Simulation summary

DFT (PBE) gives In1 Ti1 Zr2 (space group P4/mmm, #123) an atomic volume of 21.0 Å³/atom. r²SCAN+rVV10 gives GaHf2AsTe2 (space group P-4m2) an atomic volume of 21.2 Å³/atom. r2SCAN meta-GGA gives Lu1 Mg2 Ni1 (space group Cmcm, #63) an atomic volume of 20.7 Å³/atom. r2SCAN meta-GGA gives Li1 Na1 Se2 Zn1 (space group Amm2, #38) an atomic volume of 21.8 Å³/atom. r2SCAN meta-GGA gives KInS2 (space group I-42d) an atomic volume of 28.9 Å³/atom. In the lab, KInS2 (C2/c) shows a volume of 27.91 Å³/atom (diffraction). r²SCAN+rVV10 predicts that Au1 Ba1 F1 S1 (space group P4/nmm, #129) has an atomic volume of 20.4 Å³/atom. r2SCAN meta-GGA gives O3 Ra1 Th1 (space group P4/mbm, #127) an atomic volume of 19.0 Å³/atom. r²SCAN+rVV10 gives S6 Sb2 Sn1 Tl2 (space group P-3, #147) an atomic volume of 26.8 Å³/atom. r2SCAN meta-GGA gives Cu1 F1 Sr1 Te1 (space group P21/m, #11) an atomic volume of 20.7 Å³/atom. r2SCAN meta-GGA predicts that H2 Na2 Pd1 (space group I4/mmm, #139) has an atomic volume of 14.1 Å³/atom. r2SCAN meta-GGA predicts that C1 Cd1 O6 Re1 (space group P-1, #2) has an atomic volume of 17.7 Å³/atom. r²SCAN+rVV10 predicts that C1 Ge1 Lu2 (space group P63/mmc, #194) has an atomic volume of 18.7 Å³/atom. r²SCAN+rVV10 predicts that Ga1 I4 Na1 (space group Pmn21, #31) has an atomic volume of 39.9 Å³/atom. DFT (PBEsol) predicts that Zr3Si2 (space group P4/mbm) has an atomic volume of 18.2 Å³/atom. r2SCAN meta-GGA gives Cr1 Pb1 Se2 (space group Cmcm, #63) an atomic volume of 26.3 Å³/atom. HSE06 hybrid DFT gives CdSiO3 (space group R-3) an atomic volume of 10.3 Å³/atom. When CdSiO3 (P21/c) is measured, the volume is 12.62 Å³/atom (293 K, diffraction). r2SCAN meta-GGA predicts that As1 S2 Sc3 (space group Immm, #71) has an atomic volume of 18.7 Å³/atom. r2SCAN meta-GGA gives Cs3AgAuI5 (space group Cc) an atomic volume of 45.4 Å³/atom. r2SCAN meta-GGA predicts that In2 N4 Sn1 Zn1 (space group Pmn21, #31) has an atomic volume of 14.5 Å³/atom. r²SCAN+rVV10 gives Br1 Cl2 Ge1 K1 (space group Pnma, #62) an atomic volume of 28.7 Å³/atom. r2SCAN meta-GGA gives L21 LaAg2In an atomic volume of 23.3 Å³/atom. Measurements on it find a volume of 22.90 Å³/atom (diffraction). PBE0 gives CaLaO(BO3) (space group P-62c) an atomic volume of 13.5 Å³/atom. r2SCAN meta-GGA predicts that Ca2 H6 Re1 (space group Fm-3m, #225) has an atomic volume of 10.9 Å³/atom. r2SCAN meta-GGA gives Na1 Tl2 (space group P6/mmm, #191) an atomic volume of 28.4 Å³/atom.